Formula; Space group; Case; Functional; Remark; Highest zone-center phonon frequency [cm-1]; experiment
InTe (indium telluride); Fm3̄m, #225; -; PET-OMAD-S (machine-learned potential); without LO-TO splitting; 88; -
Sc-Au compound ScAu₂; I4/mmm, #139; -; PET-OMAD-S (machine-learned potential); without LO-TO splitting; 222; -
LaBi₂O₄Cl; P4/mmm, #123; -; PBEsol; without LO-TO splitting; 507; -
B1 RbCl; -; at 0.5 GPa; PBE; without LO-TO splitting; 111; RbCl (Fm-3m): highest zone-centre phonon 118 cm⁻¹ (film, far-infrared transmission)